rhombohedral In3SbTe6 [R3m]; DFT-HSE06; computed band gap 0.00 eV
chalcopyrite CuGaTe2 [I-42d], -1.6% biaxial strain in the (001) plane; r2SCAN+D3(BJ)-ATM; computed band gap 0.82 eV; vs expt.: unstrained CuGaTe2 (chalcopyrite, I-42d): band gap 1.23 eV
trigonal Y2O3 [P-3m1], on the lattice of La2O3; DFT-HSE06; computed band gap 4.74 eV; vs expt.: unstrained Y2O3 (Ia-3): band gap 5.6 eV (approximate value)
monoclinic InGaAl2N4 [Pm], +4.5% shear strain between [001] and [010]; DFT-PBE; computed band gap 1.55 eV
orthorhombic ordered Sn0.5Si0.5O2 [C222_1], -1% biaxial strain in the (001) plane; mBJ; computed band gap 5.21 eV
monoclinic ordered GaP0.875Sb0.125 [Cm]; HSE06@PBE; computed band gap 0.95 eV
BiSb3Se3Te3 [R3m], +2.4% biaxial strain in the (001) plane, other dimensions held; vdW-DF2; computed band gap 0.16 eV
hexagonal WSeS [P-6m2]; DFT-PBE; computed band gap 0.57 eV; vs expt.: WSeS (P3m1): optical gap 1.89 eV (film, 1 layer, 4 K, reflectance contrast and photoluminescence)
2H-Ge, -0.75% uniaxial strain along [11-20]; AM05; computed band gap 0.00 eV
hexagonal AuAg [P6_3/mmc], on the lattice of AuSn; DFT-PBEsol; computed band gap 0.00 eV
β-HfNCl; DFT-HSE06; computed band gap 3.23 eV; vs expt.: band gap 3.5 eV (β, indirect, approximate)
orthorhombic Ta6HfC7 [Immm]; r2SCAN+rVV10; computed band gap 0.00 eV